DFT results

Calculations on Ge substituting for In (4-fold site) in MgLa2Zn4In3 in C222 (1 in 9) with DFT (r2SCAN) yield a lattice constant a of 6.335 Å, a lattice constant b of 6.326 Å, a lattice constant c of 11.22 Å, a mean distance from the doped site to its 4 nearest neighbours of 2.621 Å and a change in volume per atom of -1.373 %.
With DFT (r2SCAN), we obtain for Hg3Zn5S4Te4 in Pm, no. 6 a lattice constant a of 7.301 Å, a lattice constant b of 4.186 Å and a lattice constant c of 13.92 Å.
With hybrid DFT (HSE06), we obtain for HPN2 in P212121, no. 19 a lattice constant a of 4.708 Å, a lattice constant b of 4.733 Å and a lattice constant c of 7.027 Å. As measured, it has a = 4.655, b = 4.659, c = 7.056 Å (synchrotron and neutron powder diffraction, on the paper's own axes).
With DFT (r2SCAN), we obtain for Pd substituting for Ir in Sc3Ir3Ge2Si in P31m (1 in 9) a lattice constant a of 6.640 Å, a lattice constant c of 3.804 Å, a mean distance from the doped site to its 12 nearest neighbours of 2.841 Å and a change in volume per atom of 0.471 %.
Calculations on the Mo_Cu defect in stannite-type Cu2ZnSnS4 (substitution level 1/8) with DFT (r2SCAN) yield a lattice constant a of 5.452 Å, a lattice constant c of 10.92 Å, a mean distance from the doped site to its 4 nearest neighbours of 2.310 Å and a change in volume per atom of 2.386 %.
With DFT (r2SCAN), we obtain for the Pd_Cu defect in Ti3WCu2 in P4/mmm, no. 123 (12.5% Pd substitution) a lattice constant a of 3.149 Å, a lattice constant c of 9.087 Å, a mean distance from the doped site to its 14 nearest neighbours of 2.889 Å and a change in volume per atom of 0.813 %.
Calculations on the Zn_Ga defect in Ba2Pt5Ga4 in Fmmm, no. 69 (substitution level 1/12) with DFT (r2SCAN) yield a lattice constant a of 5.774 Å, a lattice constant b of 10.26 Å, a lattice constant c of 15.30 Å, a mean distance from the doped site to its 5 nearest neighbours of 2.581 Å and a change in volume per atom of -0.214 %.
Calculations on VCo2Pt in R-3m, no. 166 with DFT (PBEsol) (remark: doubtful) yield a lattice constant a of 5.197 Å and a lattice constant c of 18.45 Å.
With DFT (r2SCAN), we obtain for the Sc_In defect in InTe-II (substitution level 1/16) a lattice constant a of 6.238 Å, a mean distance from the doped site to its 6 nearest neighbours of 2.979 Å and a change in volume per atom of 0.367 %.
Calculations on the Ni_Co defect (next to 8 Co and 4 Pd) in Co5Pd3 in I4/mmm, no. 139 (substitution level 1/20) with DFT (PBEsol) yield a lattice constant a of 5.172 Å, a lattice constant c of 7.285 Å, a mean distance from the doped site to its 12 nearest neighbours of 2.592 Å and a change in volume per atom of -0.027 %.
Calculations on Na2PtSe2 in Cmc21, no. 36 with DFT (PBEsol) yield a lattice constant a of 3.701 Å, a lattice constant b of 10.71 Å, a lattice constant c of 11.24 Å, a density of 5.947 g/cm³, a mean distance to the nearest neighbour of 2.659 Å and a mean distance from Pt to its 4 nearest neighbours of 2.467 Å.
With DFT (r2SCAN), we obtain for Cu2NiAsS4 in I-42m, no. 121 a lattice constant a of 5.240 Å, a lattice constant c of 10.37 Å, a density of 4.538 g/cm³, a mean distance to the nearest neighbour of 2.222 Å and a shortest distance between two atoms of 2.183 Å.